PET-OMAD-S (machine-learned potential) run on YGaInN3 in Cm finished: G_Hill = 46.38 GPa, isotropic Young's modulus in the Voigt–Reuss–Hill (VRH) scheme = 125.2 GPa
DFT (PBEsol) run on CdMn2ZnTe4 in Cm, +2% biaxial strain in the (001) plane finished: cell length a = 14.90 Å, lattice constant b = 4.523 Å, c-axis lattice parameter = 7.564 Å, mass density = 5.307 g cm⁻³, nearest-neighbor distance averaged over all atoms = 2.695 Å, shortest Cd nearest-neighbour distance = 2.815 Å
DFT (r2SCAN) run on CoNi₃GeSi₃ in Pm, +2% isotropic strain within the (001) plane (remark: doubtful: the average over energy may be far from the value at the Fermi level itself, and can even change the other way) finished: D(E) averaged from about 0.2 eV below to about 0.2 eV above EF = 0.276 states/eV per atom
r2SCAN+rVV10 run on CoNiGeSi in P2₁, -0.5% isotropic strain within the (010) plane finished: calculated energy gap = 0.0 eV
SevenNet-l3i5+D3(BJ) (machine-learned potential) run on Nb₂Mo₂O₁₁ in R3̄m finished: bulk modulus B0 = 43 GPa
TPSS run on KMgYN₂ in P4̄m2 finished: lowest Γ-point phonon frequency excluding acoustic modes (imaginary reported as negative) = 40.36 1/cm
SevenNet-0 (machine-learned potential) run on ordered PtS₀.₅Se₁.₅ in P1̄ (remark: doubtful: it includes the strain energy of another functional's geometry) finished: total-energy difference E − E(ordered Pm) = -1.238 meV atom⁻¹
DFT-LDA run on RbNaPb₂Cl₆ in P4/mmm, P = 1.5 GPa finished: calculated energy gap = 1.1 eV
DFT-LDA run on Zr₄CoIr₃Sb₄ in P4̄3m finished: E_f = -0.9 eV/atom
DFT (PBE) run on Sc₆AlInN₈ in P2/m finished: shortest In nearest-neighbour distance = 2.273 Å, distance from In to its farthest first-shell neighbor = 2.293 Å
rev-vdW-DF2 run on BeGeF₄ in Pnma finished: cell volume per atom = 14 Å3/atom
DFT-LDA run on MgCuO₂ in P4mm finished: cell volume per atom = 12 Å3/atom
WC run on cubic SrRuO3 in Pm-3m (remark: doubtful) finished: D(E) averaged from about 0.2 eV below to about 0.2 eV above EF = 0.583 states/eV per atom, highest spin moment of any atom = 0.961 Bohr magnetons [lab value: SrRuO3 (Pnma): ordered moment 1.4 μB (for Ru, neutron powder diffraction)]
DFT (PBEsol) run on W₄Mo₃ in Fmm2, -0.5% isotropic strain within the (001) plane finished: distance from Mo to its farthest first-shell neighbor = 2.727 Å, out-of-plane strain ε⊥ for the (001) orientation = 0.445 %
DFT (PBEsol) run on ZrAg in P4/mmm finished: D(E) averaged from about 0.2 eV below to about 0.2 eV above EF = 0.942 states/eV per atom, Fermi-surface average of vF = 5.314 10⁵ m/s, G_Hill = 36.60 GPa, isotropic Young's modulus in the Voigt–Reuss–Hill (VRH) scheme = 99.30 GPa, energy difference ΔE with respect to the P4/nmm phase = 82.18 meV atom⁻¹, VRH Poisson's ratio = 0.357
DFT (PBE) run on WSSe, two-dimensional crystal, biaxially strained in plane by -1.5% (remark: doubtful) finished: ionization potential = 5.7 eV
AM05 run on Y₂In₃N₅ in R3̄m finished: conduction-band effective mass = 0.16 m₀
DFT (PBE) run on Lu₄NiP in P4/mcc finished: total magnetic moment per atom = 0.0 Bohr magnetons per atom
MACE-MPA-0 (machine-learned potential) run on MnFe₂Ni₃ in P4/mmm, -0.5% isotropic strain within the (001) plane finished: E(ε) − E(0) = 0.315 meV atom⁻¹, average in-plane stress (σxx + σyy)/2 (tensile > 0) = -0.889 GPa
DFT (PBEsol) run on villiaumite (sodium fluoride) finished: average electronic part of the relative permittivity = 1.884, mean long-wavelength refractive index = 1.373, signed birefringence (nε − nω) = 0.000 [lab value: electronic permittivity 1.7 (from n squared), refractive index 1.319 (at 1480 nm)]
DFT (PBE) run on B2 NiAl in Pm-3m, on the lattice of IrAl finished: total magnetic moment per atom = 0.0 Bohr magnetons per atom
DFT-LDA run on NiAs-type chromium antimonide finished: D(E) averaged from about 0.2 eV below to about 0.2 eV above EF = 0.600 states/eV per atom, Fermi-surface average of vF = 4.340 10⁵ m/s, spin polarization near the Fermi level = 19.77 %, highest spin moment of any atom = 2.708 Bohr magnetons [lab value: ordered moment 2.7 μB (for Cr, 298 K, neutron diffraction)]
SevenNet-l3i5 (machine-learned potential) run on CoPt in Pm3̄m (remark: without LO-TO splitting) finished: highest Γ-point phonon frequency = 196 1/cm
PET-OMat-S (machine-learned potential) run on YSc₂N₃ in I4/mmm, +1.6% isotropic strain within the (001) plane finished: lowest Γ-point phonon frequency excluding acoustic modes (imaginary reported as negative) = 70.16 1/cm
CHGNet 0.3.0+D3(BJ) (machine-learned potential) run on cubic perovskite CsCdF3 in Pm-3m finished: cell volume per atom = 19 Å3/atom
DFT (PBE) run on V₅P₄Br₄ in Cm, +1% isotropic strain within the (001) plane finished: distance from P to its farthest first-shell neighbor = 2.618 Å, out-of-plane strain ε⊥ for the (001) orientation = -0.409 %
DFT (PBEsol) run on ordered Ge₀.₃₇₅Si₀.₆₂₅ in Pmm2, +1% isotropic strain within the (001) plane finished: cell length a = 3.950 Å, lattice constant b = 3.954 Å, c-axis lattice parameter = 10.94 Å, mass density = 3.482 g cm⁻³, nearest-neighbor distance averaged over all atoms = 2.393 Å, shortest Si nearest-neighbour distance = 2.377 Å
PET-OMat-S (machine-learned potential) run on Ta₂NbCN₂ in Imm2, -2% isotropic strain within the (001) plane finished: cell volume per atom = 12 Å3/atom
DFT (PBEsol) run on α-copper indium diselenide, -1.5% isotropic strain within the (001) plane finished: E(ε) − E(0) = 2.242 meV atom⁻¹, average in-plane stress (σxx + σyy)/2 (tensile > 0) = -0.967 GPa
DFT (PBEsol) run on zircon-type lutetium orthovanadate, [001] axis strained uniaxially by +4.5% finished: conduction-band effective mass = 1.14 m₀
HSE06@PBE run on TaNbO₅ in Pmm2 finished: calculated minimum direct energy gap = 4.547 eV
DFT (PBE) run on TiSnS₄ in Imma, [010] axis strained uniaxially by -0.5% finished: distance from Ti to its farthest first-shell neighbor = 2.497 Å, mean transverse normal strain = 0.127 %